Compound & Symmetry & System & Theory & Remark & Theoretical VBM–CBM gap [eV] & experimental value \\
\hline
Ga0.75Fe0.25As & F-43m & random alloy & HSE06 & - & 0.95 & - \\
TiTaSe₄ & P2/m, #10 & - & r²SCAN+rVV10 & - & 0.00 & - \\
NbₓTa₁₋ₓS₂ (x = 0.75) & P6₃/mmc, #194 & randomly substituted solid solution & HSE06 & - & 0.50 & - \\
CuₓAg₁₋ₓAlS₂ (x = 0.625) & I-42d, #122 & randomly substituted solid solution & HSE06 & - & 3.02 & - \\
Ba2Sn0.5Zr0.5O4 & I4/mmm & random alloy & HSE06 & - & 4.99 & - \\
(NiₓCo₁₋ₓ)₂GeO₄ (x = 0.25) & Fd-3m, #227 & randomly substituted solid solution & HSE06 & - & 3.01 & - \\
silver tellurite (Ag₂TeO₃) & C2/m, #12 & - & r²SCAN+rVV10 & - & 2.06 & - \\
ZnMgPN₃ & Cmc2₁, #36 & randomly substituted solid solution & HSE06 & - & 4.55 & - \\
YNiGe₂ & Cmcm, #63 & - & r2SCAN & - & 0.00 & - \\
TlBeBr₃ & C2/m, #12 & - & r²SCAN+rVV10 & - & 3.85 & - \\
ZnₓMg₁₋ₓGeAs₂ (x = 0.125) & I-42d, #122 & randomly substituted solid solution & HSE06 & - & 1.39 & - \\
HfVS4 & C2/m & - & r²SCAN+rVV10 & - & 0.00 & - \\
TiMoN₂ & Pmmn, #59 & - & r2SCAN & - & 0.00 & - \\
2H-molybdenum(IV) sulfide & P6₃/mmc, #194 & - & r²SCAN+rVV10 & - & 1.01 & - \\
GdV0.875Al0.125O3 & Pnma & random alloy & HSE06 & - & 2.32 & - \\
(AlₓAs₁₋ₓ)₂O₃ (x = 0.75) & R-3c, #167 & randomly substituted solid solution & HSE06 & The cell didn't keep the structure that is given, since its atoms moved up to 2.2 Å from their sites, so its values are those of a distorted form & 3.73 & - \\
La11Y5O24 & C2 & - & r2SCAN & - & 3.56 & - \\
Bi₃In₃S₈ & R-3m, #166 & - & r²SCAN+rVV10 & - & 0.00 & - \\
Cu₁.₉₁₇Ag₁.₀₈₃PSe₄ & Pmn2₁, #31 & randomly substituted solid solution & HSE06 & - & 1.14 & - \\
Ti4ZnN2 & Cmcm & - & r2SCAN & - & 0.00 & - \\
Bi2S2.25Se0.75 & Pnma & random alloy & HSE06 & - & 1.86 & - \\
Nb₂B₃ & Cmcm, #63 & - & r2SCAN & - & 0.00 & - \\
CaPd2Si2 & I4/mmm & - & r2SCAN & - & 0.00 & - \\
Cu₂ZnSi₀.₆₂₅Ge₀.₃₇₅S₄ & Pmn2₁, #31 & randomly substituted solid solution & HSE06 & - & 2.19 & - \\
YWN₃ & C2/c, #15 & - & r2SCAN & - & 2.72 & - \\
strontium hafnate (SrHfO₃) & Cmcm, #63 & - & r2SCAN & - & 4.58 & SrHfO3 (cubic perovskite, Pm-3m): band gap = 6.1 eV \\
Cs(UO₂)₂(C₂O₄)₂(OH)·H₂O & P2₁/m, #11 & - & r2SCAN & - & 2.49 & - \\
FeₓIn₁₋ₓPO₄ (x = 0.25) & Cmcm, #63 & randomly substituted solid solution & HSE06 & - & 3.36 & - \\
tetragonal magnesium orthotitanate & - & - & r2SCAN & - & 3.97 & - \\
Mo(Se₁₋ₓSₓ)₂ (x = 0.75) & P6₃/mmc, #194 & randomly substituted solid solution & HSE06 & - & 1.47 & MoSe0.5S1.5 (alloy, P63/mmc): optical gap = 1.79 eV (1 layer, photoluminescence) \\
YIr₃B₂ & P6/mmm, #191 & - & r2SCAN & - & 0.00 & - \\
Mg0.65Zn0.35WO4 & P2/c & random alloy & HSE06 & - & 4.68 & - \\